Simulation summary

crystal, space group, case, functional, remark, result, experiment
BaCaZr2O6, #123, using the BaSrZr2O6 cell parameters, SevenNet-l3i5 (machine-learned potential), -, single-crystal elastic constant C44 47.06 GPa; ν_VRH 0.290; polycrystalline longitudinal sound velocity 6.914 km/s; polycrystalline shear wave velocity 3.763 km/s; elastic-constant Debye temperature TD 505.7 K, -
Cd7HgSe8, P3m1, -, PET-OMat-S (machine-learned potential), -, single-crystal elastic constant C44 13.78 GPa; ν_VRH 0.342; polycrystalline longitudinal sound velocity 3.415 km/s; polycrystalline shear wave velocity 1.672 km/s; elastic-constant Debye temperature TD 179.9 K, -
Si3P4, P63/m, -, PET-OMat-S (machine-learned potential), -, single-crystal elastic constant C44 33.90 GPa; ν_VRH 0.321; polycrystalline longitudinal sound velocity 7.184 km/s; polycrystalline shear wave velocity 3.686 km/s; elastic-constant Debye temperature TD 440.1 K, -
wurtzite ZnS, -, -, PET-OMat-S (machine-learned potential), -, single-crystal elastic constant C44 30.06 GPa, C44 = 28.6 GPa
CdIn2SnO6, #187, -, MACE-MPA-0 (machine-learned potential), -, single-crystal elastic constant C44 34.29 GPa; ν_VRH 0.414, -
ZnHgSSe, #160, -, PET-OMat-S (machine-learned potential), -, single-crystal elastic constant C44 19.52 GPa; ν_VRH 0.317; polycrystalline longitudinal sound velocity 3.614 km/s; polycrystalline shear wave velocity 1.869 km/s; elastic-constant Debye temperature TD 212.4 K, -
IrCo4Si10, #139, -, GFN1-xTB (tight binding), -, single-crystal elastic constant C44 51.33 GPa, -
K4PCl, R-3m, -, DFT (PBEsol), -, single-crystal elastic constant C44 6.29 GPa, -
RuCo3GeSi3, #146, -, PET-OMat-S (machine-learned potential), -, single-crystal elastic constant C44 96.09 GPa; ν_VRH 0.293; polycrystalline longitudinal sound velocity 6.513 km/s; polycrystalline shear wave velocity 3.525 km/s; elastic-constant Debye temperature TD 513.2 K, -
AlInGa2O6, P-3m1, -, MACE-MPA-0 (machine-learned potential), -, single-crystal elastic constant C44 98.99 GPa; ν_VRH 0.322; polycrystalline longitudinal sound velocity 6.892 km/s; polycrystalline shear wave velocity 3.535 km/s; elastic-constant Debye temperature TD 529.6 K, -
In2AsSb, #115, -, PET-OMat-S (machine-learned potential), -, single-crystal elastic constant C44 28.18 GPa; ν_VRH 0.294; Vickers hardness predicted by an empirical model 3.171 GPa; polycrystalline longitudinal sound velocity 3.663 km/s; polycrystalline shear wave velocity 1.980 km/s; elastic-constant Debye temperature TD 205.0 K, -
InGa2As2Sb, I-4m2, -, DFT (PBEsol), -, single-crystal elastic constant C44 40.69 GPa; ν_VRH 0.268; Vickers hardness predicted by an empirical model 4.780 GPa; polycrystalline longitudinal sound velocity 4.259 km/s; polycrystalline shear wave velocity 2.399 km/s; elastic-constant Debye temperature TD 266.6 K, -
Fe6CoNi, #123, -, EAM (force field), -, single-crystal elastic constant C44 116.4 GPa; ν_VRH 0.320; polycrystalline longitudinal sound velocity 5.686 km/s; polycrystalline shear wave velocity 2.926 km/s; elastic-constant Debye temperature TD 430.9 K, -
Ta2CSi, #166, -, PET-MAD-S 1.6 (machine-learned potential), -, single-crystal elastic constant C44 87.72 GPa; ν_VRH 0.325; polycrystalline longitudinal sound velocity 5.096 km/s; polycrystalline shear wave velocity 2.593 km/s; elastic-constant Debye temperature TD 361.3 K, -
CaHfPd10, #191, -, PET-OMat-S (machine-learned potential), -, single-crystal elastic constant C44 42.45 GPa, -
TaNbN2, #156, -, PET-OMAD-S (machine-learned potential), -, single-crystal elastic constant C44 42.54 GPa, -
In2GaSb3, #156, -, DFT (PBEsol), -, single-crystal elastic constant C44 20.41 GPa, -
Ru4CoPtNi2, #123, -, MACE-MPA-0 (machine-learned potential), -, single-crystal elastic constant C44 174.7 GPa, -
RuMoN2, #166, -, PET-MAD-S 1.6 (machine-learned potential), -, single-crystal elastic constant C44 131.4 GPa; ν_VRH 0.340; polycrystalline longitudinal sound velocity 6.631 km/s; polycrystalline shear wave velocity 3.265 km/s; elastic-constant Debye temperature TD 509.5 K, -
MgGeSSe, R3m, -, PET-OMat-S (machine-learned potential), -, single-crystal elastic constant C44 28.17 GPa, -
GaTaC2, #156, -, PET-OMAD-S (machine-learned potential), -, single-crystal elastic constant C44 36.02 GPa; ν_VRH 0.357; polycrystalline longitudinal sound velocity 5.162 km/s; polycrystalline shear wave velocity 2.437 km/s; elastic-constant Debye temperature TD 343.9 K, -
In2TeSe, R3m, -, DFT-LDA, doubtful, single-crystal elastic constant C44 9.98 GPa; ν_VRH 0.280, -
Ni7Au, #123, -, SevenNet-l3i5 (machine-learned potential), -, single-crystal elastic constant C44 98.68 GPa, -
K2AgAs, #194, -, PET-MAD-S 1.6 (machine-learned potential), -, single-crystal elastic constant C44 12.71 GPa, -